Computed values

Task: estimate the HSE06, with the vacuum from r2SCAN result for the (21-30) surface of hexagonal La3WO6(BO3) in P63, #173.
Answer: ionization energy of the lowest-energy surface (HSE06) 7.33 eV and electron affinity χ calculated with HSE06 2.47 eV

Task: estimate the r2SCAN+rVV10 result for marcasite-type iron diselenide.
Answer: magnetic moment 0.00 μB per atom

Q: What does r2SCAN+U give for tetragonal La2ZnO4 in P42/ncm, #138?
A: The magnetic moment is 0.00 μB per atom.

Q: What does hybrid DFT (HSE06) give for orthorhombic ZrO2 (zirconia) in Pbca, #61?
A: The calculated smallest valence-to-conduction band separation at the same k-point is 5.20 eV.
Experiment gives ZrO2 (monoclinic, P21/c) a smallest direct gap of 5.3 eV (electron energy loss spectroscopy).

Q: What does r2SCAN+rVV10 give for the (0001) surface of trigonal Dy3CdO2(BH4)2Br4F in P3, #143?
A: The surface formation energy is 0.11 J m-2.

Q: What does hybrid DFT (HSE06) give for cubic Hg2Ru2O7 in Fd-3m, #227?
A: The calculated smallest valence-to-conduction band separation at the same k-point is 1.22 eV.

Task: estimate the DFT (r2SCAN) result for Na3SF in Pm-3m.
Answer: magnetic moment 0.00 μB per atom

Task: estimate the DFT (r2SCAN) result for a neutral N vacancy in CoMn4N4 in I4/mmm (N-rich).
Answer: defect formation energy 0.45 eV

Q: What does hybrid DFT (HSE06) give for tetragonal Ge3Se4Br4 in P-42m, #111?
A: The calculated smallest valence-to-conduction band separation at the same k-point is 2.34 eV.

Task: estimate the DFT (r2SCAN) result for the (01-12) surface of YAuS2 in R-3m.
Answer: VBM depth below vacuum 5.90 eV

Task: estimate the DFT (r2SCAN) result for the (100) surface of tetragonal ordered Cd0.5Zn0.5O in P41212, #92.
Answer: VBM depth below vacuum 5.42 eV

Task: estimate the r2SCAN+U result for tetragonal Sr3CrO5 in P4/ncc, #130.
Answer: formation enthalpy -2.84 eV/atom